Computed values

Formula	Space group	System	experimental value	Method	Theoretical band gap [eV]
monoclinic ordered Zr<sub>0.5</sub>Ti<sub>0.5</sub>O<sub>2</sub>(010) slab	P2<sub>1</sub>/m	3.8 Å thick film	bulk Zr0.5Ti0.5O2 (alloy, Pbcn): band gap 3.65 eV (diffuse reflectance at room temperature)	PBEsol	4.07
orthorhombic GeS	-	ultrathin sheet, 3 layers thick	GeS (Pnma): band gap 1.6 eV (nanostructure, 60 layers, absorption edge)	HSE06@PBE	1.95